First-principles data

rutile TaO2 in P42/mnm / LAK / mean atomic volume: 12.0 A^3/atom; vs measured: TaO2 (I41/a): volume 11.31 Å³/atom (diffraction)
L12 Fe3Pt / DFT (LDA) / magnetization M: 1.53 μB/atom; vs measured: saturation moment per atom 2.24 μB (Cu3Au type, 0 K, ordered state)